Computed values

Within DFT (PBEsol), palladium gold antimonide (PdAuSb2) in No. 164 is found to have an elastic Debye temperature of 169.4 K.

Within optB88-vdW, Pd2In3 in P-3m1 is found to have a formation energy of -0.43 eV per atom. In the lab, it shows a formation enthalpy of -285 kJ/mol, or -0.5908 eV/atom (300 K, high-temperature direct drop calorimetry).

BeCdGe2P4 in I-4 was studied in DFT (r2SCAN), where its density equals 4.077 g/cm³, its mean distance to the nearest neighbour equals 2.285 Å, its lattice constant a equals 5.444 Å, its lattice constant c equals 10.74 Å and its mean distance from the Ge site to its 4 nearest neighbours equals 2.340 Å.

intermetallic V2Ni2PtPd in No. 25 (under biaxial strain of -1% in the (100) plane) was studied in r2SCAN+SOC, where its density of states within about 0.2 eV of the Fermi level equals 0.807 states/eV per atom, its energy relative to the unstrained cell equals 3.251 meV/atom and its mean in-plane stress, positive in tension equals -3.942 GPa.

TaVN2 in P-6 was studied in DFT (PBEsol) (remark: doubtful), where its resistivity at 300 K equals 40.6 μΩ cm.

In2Ga4AlAsSb6 in No. 8 was studied in PET-MAD-S 1.6 (machine-learned potential), where its longitudinal speed of sound in a polycrystal equals 3.979 km/s, its transverse speed of sound in a polycrystal equals 2.257 km/s and its elastic Debye temperature equals 241.5 K.

potassium lanthanum titanium oxide (KLaTi2O6) in No. 44 was studied in hybrid DFT (HSE06), where its calculated smallest direct gap equals 3.524 eV.

Within PET-MAD-S 1.6 (machine-learned potential), beryllium cadmium telluride (BeCd2Te3) in No. 156 is found to have a volume of 30.8 Å³ per atom.